Within DFT (PBEsol), Zr4TiV3As4 (C2/m) is found to have a longitudinal sound speed in the polycrystalline material of 6.120 km s⁻¹, a polycrystalline transverse sound velocity of 3.342 km s⁻¹ and a Debye temperature (elastic) of 436.6 K.
RhCo$_3$Al$_4$ (P4/mmm) was studied in DFT (PBEsol), where its bulk modulus B equals 198 GPa.
Within DFT (r2SCAN), ZrPtNi$_4$ (F$\bar{4}$3m) (under 7.5 GPa pressure) is found to have a density of states within about 0.2 eV of the Fermi energy of 0.906 states/eV per atom.
SnFCl (P4/nmm) was studied in PET-OMat-S (machine-learned potential) (remark: without LO-TO splitting), where its highest Γ-point phonon frequency equals 275 cm⁻¹.
Experiment gives Ag (P63/mmc) a volume of 17.81 Å³/atom (diffraction). hcp Ag (P6$_3$/mmc) was studied in PBEsol+D3(BJ), where its mean atomic volume equals 15.9 Å^3/atom.
Ga$_5$SbAs$_4$ (I$\bar{4}$) was studied in DFT (LDA), where its m$_h$* (harmonic average over directions) equals 0.052 mₑ, its modulus of rigidity (Hill average) equals 43.10 GPa, its Hill-averaged Young's modulus equals 107.1 GPa, its c$_{11}$ equals 118.5 GPa and its c$_{12}$ equals 40.23 GPa.
InTeS (Cmcm) (under 3 GPa pressure) was studied in hybrid DFT (HSE06) (remark: without LO-TO splitting), where its highest Γ-point phonon frequency equals 263 cm⁻¹.
InAl$_2$NP$_2$ (I$\bar{4}$m2) was studied in mBJ (remark: doubtful), where its m$_h$* (harmonic average over directions) equals 0.352 mₑ.